Computed values

compound & space group & case & lab value & functional & remark & result \\
\hline
SnSi$_{4}$C$_{5}$ & No. 156 & +4.5% uniaxial strain along [11-20] & - & HSE06@PBE & - & calculated band-gap energy 1.49 eV \\
Ni4CuSn5 & P4/m & - & - & LDA & - & electronic density of states near the Fermi level (within about 0.2 eV) 0.519 states/eV per atom \\
C15 ZrW$_{2}$ & - & -3.6% biaxial strain in the (001) plane & unstrained ZrW2 (Fd-3m): volume = 18.40 Å³/atom (diffraction) & PBE & - & volume 18.0 Å³ per atom \\
CdSnSbBi & No. 25 & - & - & rev-vdW-DF2 & - & maximum first-shell bond length around tin 3.635 Å \\
Ba$_{2}$MnVO$_{6}$ & No. 25 & -1.5% biaxial strain in the (001) plane & - & PBEsol & - & magnetization M 0.33 μB per atom \\
EuPd$_{2}$Ge$_{2}$ & No. 129 & -0.75% biaxial strain in the (110) plane & - & PBE & - & magnetization M 1.38 μB per atom \\
SnSiO4 & C2221 & +2.4% uniaxial strain along [100], other dimensions held & - & LDA & - & calculated band-gap energy 2.78 eV \\
hafnium titanate & No. 12 & -1.6% biaxial strain in the (001) plane & - & PBEsol & - & average in-plane stress (tensile positive) -4.433 GPa \\
W$_{2}$Te$_{3}$S & - & 2D form, +3% biaxial strain in its plane & - & LDA & doubtful & electron affinity 4.38 eV \\
ScPb2TaO6 & Amm2 & - & - & PBEsol & doubtful: it includes the strain energy of another functional's geometry & heat of formation -2.48 eV atom⁻¹ \\
SrHg & No. 221 & - & - & WC & - & calculated band-gap energy 0.00 eV \\
Sc$_{2}$Ge$_{2}$S$_{5}$ & No. 164 & - & - & r2SCAN+rVV10 & - & volume 20.7 Å³ per atom \\